How well do first-principles methods describe CsAu (Pm-3m)?

### Density
| source | value | notes |
|---|---|---|
| LDA | 8.209 g/cm³ | calculated |
| GGA-PBEsol | 7.562 g/cm³ | calculated |
| r2SCAN+rVV10 | 7.45 g/cm³ | calculated |
| experiment | 7.065 g/cm³ | CsCl type |

### Volume
| source | value | notes |
|---|---|---|
| rSCAN | 39.24 Å³/atom | calculated |
| PET-OMat-S (machine-learned potential) | 41.84 Å³/atom | calculated |
| RPBE+D3 | 46.44 Å³/atom | calculated |
| PET-OMat-S+D3(BJ) (machine-learned potential) | 38.24 Å³/atom | calculated |
| r²SCAN | 39.19 Å³/atom | calculated |
| PBEsol+D3(BJ) | 32.98 Å³/atom | calculated |
| PBE+D3 | 38.95 Å³/atom | calculated |
| WC | 35.67 Å³/atom | calculated |
| SevenNet-0+D3(BJ) (machine-learned potential) | 38.59 Å³/atom | calculated |
| LDA | 33.34 Å³/atom | calculated |
| GGA-PBEsol | 36.22 Å³/atom | calculated |
| GGA-PBE | 41.83 Å³/atom | calculated |
| PBE+D3(BJ) | 38.3 Å³/atom | calculated |
| AM05 | 36.73 Å³/atom | calculated |
| experiment | 38.71 Å³/atom | diffraction |
| experiment | 38.60 Å³/atom | 293 K, diffraction |

### Debye temperature
| source | value | notes |
|---|---|---|
| PET-OMAD-S (machine-learned potential) | 104.8 K | calculated |
| r²SCAN | 105 K | calculated |
| GGA-PBEsol | 104.3 K | calculated |
| LDA | 109.5 K | calculated |
| AM05 | 110.1 K | calculated |
| experiment | 72 K | CsCl type, from Moessbauer data, at 1 bar, Au-197 Moessbauer |

### Lattice constant a
| source | value | notes |
|---|---|---|
| GGA-PBEsol | 4.169 Å | calculated |
| LDA | 4.056 Å | calculated |
| experiment | 4.262 Å | diffraction |
| experiment | 4.258 Å | 293 K, diffraction |
| experiment | 4.263 Å | X-ray diffraction |

### Band gap
| source | value | notes |
|---|---|---|
| PBE0 | 1.70 eV | calculated |
| GGA-PBEsol | 0.77 eV | calculated |
| WC | 0.79 eV | calculated |
| LDA | 0.63 eV | calculated |
| HSE | 1.07 eV | calculated |
| GW (G0W0 from PBE) | 1.87 eV | calculated |
| GGA-PBE | 0.89 eV | calculated |
| r²SCAN | 1.31 eV | calculated |
| rev-vdW-DF2 | 1.01 eV | calculated |
| mBJ | 1.05 eV | calculated |
| PBE0@PBE | 1.65 eV | calculated |
| PBE+D3(BJ) | 0.90 eV | calculated |
| PW91 | 0.90 eV | calculated |
| RPBE+D3 | 1.35 eV | calculated |
| experiment | 2.6 eV | optical gap, CsCl type, 298 K |
| experiment | 2.5 eV | - |